Calculated properties

We ran DFT (PBEsol) on a (100)-oriented F<sub>6</sub>FeY surface in C2/m (5.2 Å slab) and found that its mean NN distance is 1.916 Å, its z<sub>max</sub> − z<sub>min</sub> of the slab's atomic positions is 5.871 Å and its shortest interatomic distance d<sub>min</sub> is 1.844 Å.
We ran DFT (r2SCAN) on a (100)-oriented Au<sub>4</sub>InPd surface in C2/m (13.0 Å slab) and found that its electronic DOS in a window of about ±0.2 eV centered on the Fermi energy is 0.338 states/eV per atom.
We ran PBEsol+D3(BJ) on the point defect Cl<sub>O</sub> in AgAlO<sub>4</sub>Zn<sub>2</sub> in I-42m (1 out of 20) (remark: doubtful: it includes the strain energy of another functional's geometry) and found that its ΔE<sub>sub</sub> is 2.06 eV.
We ran hybrid DFT (HSE06) on a (110)-oriented Co<sub>4</sub>Ni<sub>3</sub>Ru surface in Pmm2 (4.1 Å slab) and found that its electronic DOS in a window of about ±0.2 eV centered on the Fermi energy is 0.264 states/eV per atom, its spin polarisation in the vicinity of the Fermi level is -17.24 % and its largest single-site spin moment (m<sub>max</sub>) is 2.316 μB.
When the (001) surface of Nb in Cccm (21.6 Å film) is calculated with HSE12s+SOC, the electronic DOS in a window of about ±0.2 eV centered on the Fermi energy is 0.951 states/eV per atom.
When the (100) surface of Rh2AgGa2 in P4/mbm (14.2 Å film) is calculated with r2SCAN+D3(BJ)-ATM, the electronic DOS in a window of about ±0.2 eV centered on the Fermi energy is 0.398 states/eV per atom.
When the (110) surface of ZnPo in F-43m (20.0 Å film) is calculated with DFT (PBEsol), the computed direct gap E<sub>g</sub>,dir is 0.350 eV.
We ran DFT (r2SCAN) on a (110) thin film of Au<sub>3</sub>Pt (thickness ≈ 8 Å, indexed as {100} in the underlying cubic cell) and found that its work function φ is 5.29 eV.
We ran DFT (PBEsol) on a (100)-oriented ordered In<sub>0.2</sub>Ga<sub>0.8</sub>Sb surface in I-4 (14.7 Å slab) and found that its ionization energy is 4.85 eV.
We ran DFT (r2SCAN) on a neutral Mg vacancy in Sr3Mg2In9 in C2/m (28-atom cell, from the pure elements) and found that its defect formation energy is 0.40 eV.
We ran DFT (r2SCAN) on CrFe<sub>10</sub>V<sub>3</sub> in Amm2 (remark: doubtful) and found that its electronic DOS in a window of about ±0.4 eV centered on the Fermi energy is 0.566 states/eV per atom, its spin polarisation in the vicinity of the Fermi level is -29.68 % and its largest single-site spin moment (m<sub>max</sub>) is 2.792 μB.
We ran hybrid DFT (HSE06) on cubic antiperovskite Ca<sub>3</sub>GeO in Pm-3m and found that its average volume per atom is 21.1 Å³ per atom. Experiment gives Ca3GeO (Pm-3m) a volume of 21.14 Å³/atom (diffraction).
When the point defect Pb<sub>Sn</sub> in A15 Mo<sub>3</sub>Sn in Pm-3n (1 out of 8) is calculated with hybrid DFT (HSE06), the electronic DOS in a window of about ±0.4 eV centered on the Fermi energy is 0.458 states/eV per atom.
When the point defect Al<sub>Si</sub> (site 5 of 8) in C<sub>2</sub>GeSi<sub>4</sub> in Cm (1 out of 24) is calculated with DFT (LDA), the electronic DOS in a window of about ±0.4 eV centered on the Fermi energy is 0.194 states/eV per atom.
We ran DFT (PBEsol) on a (100)-oriented perovskite strontium hafnium sulfide surface (7.0 Å slab) and found that its electron affinity (EA) is 4.05 eV.
We ran DFT (r2SCAN) on TaW<sub>2</sub> in P6<sub>3</sub>/mmc and found that its electronic DOS in a window of about ±0.4 eV centered on the Fermi energy is 0.733 states/eV per atom.
We ran SOGGA11 on ordered Cd<sub>0.25</sub>Zn<sub>0.125</sub>Hg<sub>0.625</sub>S<sub>0.25</sub>Te<sub>0.75</sub> in Cm and found that its formation energy is -0.34 eV/atom.
We ran MS-PBEl on a (100)-oriented AsScY surface in P4/nmm (4.1 Å slab) (remark: doubtful: it includes the strain energy of another functional's geometry) and found that its γ<sub>surf</sub> is 1.10 J/m2.
We ran DFT (PBEsol) on a (100)-oriented CoCu<sub>5</sub>Ni<sub>4</sub> surface in C2/m (18.6 Å slab) and found that its γ<sub>surf</sub> is 2.30 J/m2.
We ran DFT (PBEsol) on the (100) surface of Rb2NiSb2 in Cmcm (7.3 Å film) and found that its electron affinity (EA) is 1.93 eV.
When ordered Mg<sub>0.25</sub>Zn<sub>0.75</sub>O in P2<sub>1</sub>/m is calculated with hybrid DFT (HSE06) (remark: doubtful: it includes the strain energy of another functional's geometry), the formation energy is -1.78 eV/atom.
When the point defect Si<sub>Al</sub> in ordered Sc<sub>2</sub>CuGa<sub>0.5</sub>Al<sub>0.5</sub> in R-3m (1 out of 4) is calculated with DFT (r2SCAN), the ΔE<sub>sub</sub> is -0.66 eV.
When the (100) surface of Rh2Pt in Pnma (8.1 Å film) is calculated with hybrid DFT (HSE06), the electronic DOS in a window of about ±0.2 eV centered on the Fermi energy is 0.954 states/eV per atom.
When Ag<sub>3</sub>SbSn in P2<sub>1</sub>/m is calculated with vdW-DF2, the average volume per atom is 25.3 Å³ per atom.